Computed values

[DFT-HSE06] Ru2CrGe in Fm-3m: theoretical VBM–CBM gap = 0.3 eV
[DFT-HSE06] InAsSe in Pbam: theoretical VBM–CBM gap = 1.4 eV
[DFT-HSE06] Ba3CrO5 in I4/mcm: theoretical VBM–CBM gap = 3.2 eV
[an optimally tuned hybrid with spin-orbit coupling] BaPtF6 in R-3: theoretical VBM–CBM gap = 7.2 eV
[DFT-HSE06] α-Al2O3 in R-3c: theoretical VBM–CBM gap = 8.1 eV; vs experiment: band gap = 8.8 eV (α (sapphire))
[DFT-r2SCAN] HfCoGe2 in P4/nmm: theoretical VBM–CBM gap = 0.0 eV
[HSE06+D3] SbPO4 in P21/m: theoretical VBM–CBM gap = 5.5 eV
[DFT-r2SCAN] D88 Ti5Si3: theoretical VBM–CBM gap = 0.0 eV; vs experiment: band gap = 0 eV (metallic, no gap)
[DFT-r2SCAN] Mg14InBi in P-6m2: theoretical VBM–CBM gap = 0.0 eV
[DFT-HSE06] NaCaP3O9 in P-1: theoretical VBM–CBM gap = 7.6 eV
[DFT-r2SCAN] half-Heusler YPtSb: theoretical VBM–CBM gap = 0.5 eV; vs experiment: band gap = 0.16 eV (high-temperature resistivity)
[DFT-HSE06] anticotunnite Na2S: theoretical VBM–CBM gap = 3.3 eV
[DFT-r2SCAN] NaBaNb2O6 in P4/mmm: theoretical VBM–CBM gap = 0.0 eV
[DFT-r2SCAN] ordered MgGeAs0.5P1.5 in C2: theoretical VBM–CBM gap = 1.7 eV
[DFT-HSE06] AlSbO3 in R-3: theoretical VBM–CBM gap = 4.1 eV
[DD-r²SCANH with spin-orbit coupling] zinc-blende AlAs in F-43m: theoretical VBM–CBM gap = 2.2 eV; vs experiment: band gap = 2.16 eV (298 K)